Simulation summary

GGA-PBEsol predicts that tetragonal V₄FeTe₄ (I4/m) has a magnetization M of 0.20 μB per atom. TPSS predicts that rhombohedral Mg₂Co₃Ga (R-3m) has a magnetization M of 0.66 μB per atom. v2-sregTM predicts that tetragonal MgMnSn (P4/nmm) (in the ferromagnetic phase) has a magnetization M of 0.81 μB per atom. r²SCAN predicts that orthorhombic NbMoTi₂O₈ (C222) (biaxially strained by -4.5% in the (001) plane) has a magnetization M of 0.24 μB per atom. HSE gives cubic Mn₄Rh₄CuIr₃Si₄ (P-43m) a magnetization M of 1.18 μB per atom. HSEsol predicts that monoclinic SrCuMnGe₂ (C2) (remark: not the ground state) has a magnetization M of 0.76 μB per atom. r²SCAN predicts that tetragonal Ti₄Co₅Al (P4/mmm) has a magnetization M of 0.38 μB per atom. HSE predicts that tetragonal NpIr₂Si₂ (P4/nmm) (under uniaxial strain of +2.25% in the [001] direction) (remark: not the ground state) has a magnetization M of 0.79 μB per atom. Measurements on FeBr2 (P-3m1) find a saturation moment per atom of 1.416 μB (in a saturating field, 4.2 K, magnetization above the metamagnetic transition at 3.15 T). rVV10 predicts that CdI2-type FeBr2 (P-3m1) (spins up-up-down) has a magnetization M of 0.43 μB per atom. TPSS gives tetragonal RbCuMnTe₂ (I-4m2) a magnetization M of 1.00 μB per atom. SCAN+rVV10 predicts that CuFeBi (P4/nmm) has a magnetization M of 0.89 μB per atom. LDA gives CoNb (Pm-3m) (on the lattice of CoV) a magnetization M of 0.00 μB per atom.